Simulation summary

* Al2AsSb (P-4m2): SevenNet-l3i5 (machine-learned potential) elastic constant C<sub>44</sub> 27.43 GPa
* Cd4SSe2Te (P3m1): Stillinger-Weber (force field) elastic constant C<sub>44</sub> 26.91 GPa, ν<sub>H</sub> 0.265, longitudinal acoustic velocity (polycrystalline average) 3.975 km s⁻¹, S-wave velocity of the polycrystalline material 2.247 km s⁻¹, elastic-constant Debye temperature T<sub>D</sub> 243.9 K
* Sn<sub>2</sub>SbCl (P-6m2, no. 187): PET-OMAD-S (machine-learned potential) elastic constant C<sub>44</sub> 16.53 GPa, ν<sub>H</sub> 0.380, longitudinal acoustic velocity (polycrystalline average) 3.089 km s⁻¹, S-wave velocity of the polycrystalline material 1.357 km s⁻¹, elastic-constant Debye temperature T<sub>D</sub> 147.7 K
* ZrMoN<sub>2</sub> (P-6m2, no. 187): MACE-MPA-0 (machine-learned potential) elastic constant C<sub>44</sub> 39.73 GPa
* wurtzite indium monophosphide (P6<sub>3</sub>mc, no. 186): GFN1-xTB (tight binding) elastic constant C<sub>44</sub> 20.27 GPa, ν<sub>H</sub> 0.333, empirically estimated Vickers hardness 3.850 GPa, longitudinal acoustic velocity (polycrystalline average) 4.737 km s⁻¹, S-wave velocity of the polycrystalline material 2.372 km s⁻¹, elastic-constant Debye temperature T<sub>D</sub> 265.0 K; vs measured: InP (F-43m): Poisson's ratio = 0.292 (isotropic average of measured elastic constants), microindentation hardness = 4.1 GPa, transverse speed of sound = 3.1 km/s; InP (zincblende, F-43m): longitudinal speed of sound = 5.13 km/s (300 K), Debye temperature = 321 K (0 K)
* InAl<sub>2</sub>N<sub>3</sub> (P3m1, no. 156): MACE-MPA-0 (machine-learned potential) elastic constant C<sub>44</sub> 71.19 GPa, ν<sub>H</sub> 0.289, empirically estimated Vickers hardness 13.14 GPa, longitudinal acoustic velocity (polycrystalline average) 7.837 km s⁻¹, S-wave velocity of the polycrystalline material 4.271 km s⁻¹, elastic-constant Debye temperature T<sub>D</sub> 615.6 K
* Cs<sub>6</sub>O<sub>2</sub>BrI (P4/mmm, no. 123): SevenNet-0 (machine-learned potential) elastic constant C<sub>44</sub> 6.66 GPa
* TiWRu2 (P4/mmm): PET-OMat-S (machine-learned potential) elastic constant C<sub>44</sub> 121.0 GPa
* Hf3Zr2N5 (R-3m): SevenNet-0 (machine-learned potential) elastic constant C<sub>44</sub> 121.1 GPa, ν<sub>H</sub> 0.343, longitudinal acoustic velocity (polycrystalline average) 6.029 km s⁻¹, S-wave velocity of the polycrystalline material 2.949 km s⁻¹, elastic-constant Debye temperature T<sub>D</sub> 431.5 K
* beta′-TiNi<sub>2</sub>Al: RPBE elastic constant C<sub>44</sub> 87.76 GPa, ν<sub>H</sub> 0.319, longitudinal acoustic velocity (polycrystalline average) 6.229 km s⁻¹, S-wave velocity of the polycrystalline material 3.213 km s⁻¹, elastic-constant Debye temperature T<sub>D</sub> 453.4 K; vs measured: Debye temperature = 411 K (calorimetric, low-temperature specific heat)
* NiMo<sub>2</sub> (P-3m1, no. 164): EAM (force field) (remark: doubtful: the cell is unstable against strain in DFT) elastic constant C<sub>44</sub> 36.18 GPa, ν<sub>H</sub> 0.348, longitudinal acoustic velocity (polycrystalline average) 3.994 km s⁻¹, S-wave velocity of the polycrystalline material 1.926 km s⁻¹, elastic-constant Debye temperature T<sub>D</sub> 258.5 K
* ScLuAl<sub>2</sub>O<sub>6</sub> (P-3m1, no. 164): MACE-MPA-0 (machine-learned potential) elastic constant C<sub>44</sub> 141.8 GPa
* ruthenium monoaluminide (RuAl) (Pm-3m, no. 221), constrained to the CoAl lattice: DFT (PBEsol) elastic constant C<sub>44</sub> 221.1 GPa, ν<sub>H</sub> 0.307, longitudinal acoustic velocity (polycrystalline average) 8.395 km s⁻¹, S-wave velocity of the polycrystalline material 4.428 km s⁻¹, elastic-constant Debye temperature T<sub>D</sub> 657.8 K
* FeAu<sub>2</sub>Ni (P4/mmm, no. 123): MACE-MPA-0 (machine-learned potential) (remark: not the ground state) elastic constant C<sub>44</sub> 81.38 GPa, ν<sub>H</sub> 0.354, longitudinal acoustic velocity (polycrystalline average) 3.965 km s⁻¹, S-wave velocity of the polycrystalline material 1.884 km s⁻¹, elastic-constant Debye temperature T<sub>D</sub> 256.2 K
* PbGe2C (P-6m2): PET-OMAD-S (machine-learned potential) elastic constant C<sub>44</sub> 28.46 GPa
* Sc<sub>2</sub>FeO<sub>3</sub>S (P-6m2, no. 187): PET-OMat-S (machine-learned potential) (remark: doubtful: it relaxed to a cell whose proportions differ from the given one's by over 8%) elastic constant C<sub>44</sub> 8.01 GPa, ν<sub>H</sub> 0.262